Compound & Symmetry & System & Theory & Result & observed \\
\hline
strontium iridium germanide SrIrGe₃ & I4mm, tetragonal & (100) surface plane, 11.1 Å thick film & r2SCAN+SOC & calculated Eg 0.00 eV & - \\
BaAu8Cu4 & C2/m & neutral Au-on-Cu antisite, 26-atom cell, from the pure elements & r2SCAN+D4 & formation energy E_f -0.02 eV & - \\
Mg3Cd2ZnSe6 & P3m1 & neutral Cd vacancy (site 2 of 2), 48-atom cell, from the pure elements & SevenNet-0 (machine-learned potential) & formation energy E_f 2.42 eV & - \\
intermetallic RuRh₂Pt & I4̄m2, tetragonal & - & r²SCAN & lattice constant a 3.816 Å; lattice parameter c 7.703 Å; ρ 14.86 g/cc; mean nearest-neighbour distance 2.698 Å; minimum distance between any two atoms 2.698 Å & - \\
strontium zinc oxide SrZnO₂ & R3̄m, rhombohedral & (112̄0) surface plane, 5.7 Å thick film & PBEsol & specific surface energy 0.58 J m-2 & - \\
SnGeS₃ & P2₁/c, monoclinic & - & HSE06@PBE & calculated Eg^dir 2.370 eV & band gap = 2.23 eV \\
Ag2CrO2 & - & (10-10) film, about 10 Å thick, with Au for the outermost Ag & HSE06 & calculated Eg 0.00 eV & - \\
TaMo₃Se₇Te & P3m1, trigonal & - & MS0 & density of states within about 0.4 eV of the Fermi energy 0.247 states/eV per atom & - \\
intermetallic Mg₂LaPt & Cmcm, orthorhombic & - & rev-vdW-DF2 & density of states within about 0.2 eV of the Fermi energy 0.548 states/eV per atom & - \\
intermetallic FeCo₄Ni₂ (112̄0) surface & R3m, rhombohedral & 4.9 Å thick film & PBEsol & specific surface energy 2.81 J m-2 & - \\
intermetallic Zr₂Ni₄ZnAl (101̄0) surface & P3̄m1, trigonal & 3.5 Å thick film & r²SCAN & calculated Eg 0.00 eV & - \\
Hf3Ti2In & Cmmm & - & LDA & density of states within about 0.2 eV of the Fermi energy 1.229 states/eV per atom & - \\